Calculated properties

Calculations on a sheet of VSe2 (P-3m1) (3 layers) with vdW-DF yield a workfunction of 5.06 eV. Experimentally, VSe2 (P-3m1) has a work function of 5 eV (film, 1 layer, 300 K, synchrotron photoemission).
With DFT (LDA), we obtain for a sheet of 1T-TiSe2 (P-3m1) (1 layer) (remark: doubtful) a workfunction of 5.58 eV.
Calculations on the (110) surface of Heusler Co2FeGe (Fm-3m) (4.0 Å film) with DFT-PBEsol yield a workfunction of 4.73 eV.
With RPBE, we obtain for a (10-10) thin film of MoC (~8 Å thick) a workfunction of 4.36 eV.
With DFT-PBE, we obtain for the (001) orthorhombic HfTiSi surface (Cmcm, orthorhombic) (4.3 Å thick film) a workfunction of 3.40 eV.
Calculations on the (100) surface of MgIn3 (I4/mmm) (4.6 Å film) with DFT-PBE yield a workfunction of 3.95 eV.
Calculations on a (110) thin film of CuZnO2 (~8 Å thick ({110} of the parent tetragonal lattice), outermost Cu replaced by Pb) with DFT (LDA) yield a workfunction of 4.85 eV.
Calculations on the (10-11) 3R-CaSi2 surface (16.1 Å thick film) with DFT (LDA) yield a workfunction of 4.09 eV.
With DFT (LDA), we obtain for a (11-20) thin film of NiCu (thickness ≈ 7 Å, indexed as {110} in the underlying cubic cell, Pt substituted for the outermost Cu) a workfunction of 5.38 eV.
Calculations on the (001) surface of Cu2NiSn (Cmcm) (8.6 Å film) with DFT-PBE yield a workfunction of 4.57 eV.
Calculations on the (010) orthorhombic CoNiAl2 surface (Pmc21, orthorhombic) (4.9 Å thick film) with DFT-PBEsol yield a workfunction of 3.79 eV.
Calculations on a sheet of TaSnSe4 (P2/m) (1 layer) with DFT (LDA) yield a workfunction of 5.59 eV.